{"formula": "orthorhombic Sr2Ir2O7 (strontium iridium oxide)", "sg": "Imma", "case": "193Ir nuclear gamma resonance (NGR) spectrum", "xc": "DFT-r2SCAN", "site-averaged isomer shift δ_IS (rel. to Ir metal) [mm/s]": -0.19}
{"formula": "trigonal La-Pd-Pt-Al compound La2Pd3PtAl2", "sg": "P3m1", "xc": "DFT-r2SCAN", "imaginary dielectric function ε_2 (interband only) at 0.5 eV": 84, "imaginary dielectric function ε_2 (interband only) at 0.75 eV": 46, "imaginary dielectric function ε_2 (interband only) at 1 eV": 30, "imaginary dielectric function ε_2 (interband only) at 1.25 eV": 17, "imaginary dielectric function ε_2 (interband only) at 1.5 eV": 11, "imaginary dielectric function ε_2 (interband only) at 2 eV": 9.2}
{"formula": "GdScO3", "sg": "Pnma", "xc": "DFT-r2SCAN", "Neel temperature [K]": 4.7, "molecular-field ordering temperature [K]": 6.5, "paramagnetic Curie temperature θ_p [K]": -5.9, "total magnon bandwidth W_mag [meV]": 0.50, "maximum spin-wave velocity [km/s]": 0.17, "experimental value": "Néel temperature 2.6 K (by magnetisation and heat capacity, on a single crystal), Curie-Weiss temperature -6 K (approximate, Curie-Weiss fit 1.2-80 K, magnetic susceptibility)"}
{"formula": "rhombohedral Li2PbSnBr6 (lithium lead tin bromide)", "sg": "R3", "xc": "r²SCAN+rVV10", "nearest-neighbour bond length d(Li–Br) [Å]": 2.63, "nearest-neighbour bond length d(Sn–Br) [Å]": 2.88, "nearest-neighbour bond length d(Pb–Br) [Å]": 2.97}
{"formula": "monoclinic Zr2IrSi2 (zirconium iridium silicide)", "sg": "C2/m", "xc": "DFT-r2SCAN", "V/N [A^3/atom]": 17}
{"formula": "MnSc2TiO6", "sg": "R3", "xc": "r²SCAN+U", "elastic shear modulus [GPa]": 76.1, "Young modulus [GPa]": 200, "Poisson ratio": 0.31, "crystal density [g/cm³]": 4.24, "bulk modulus of elasticity [GPa]": 175, "elastic anisotropy (universal index)": 0.26}
{"formula": "monoclinic YCuTe2 (yttrium copper telluride)", "sg": "P2/m", "xc": "DFT-HSE06", "calculated direct gap E_g^dir [eV]": 1.16, "calculated band gap with SOC [eV]": 0.42, "calculated direct band gap with SOC [eV]": 0.89, "experimental value": "YCuTe2 (low-temperature trigonal, P-3m1): band gap 0.6 eV (ceramic)"}
{"formula": "C12H17NO4", "sg": "C2/c", "xc": "r²SCAN+rVV10", "elastic shear modulus [GPa]": 9.8, "Young modulus [GPa]": 25.4, "Poisson ratio": 0.30, "crystal density [g/cm³]": 1.36, "bulk modulus of elasticity [GPa]": 15.0, "elastic anisotropy (universal index)": 7.4}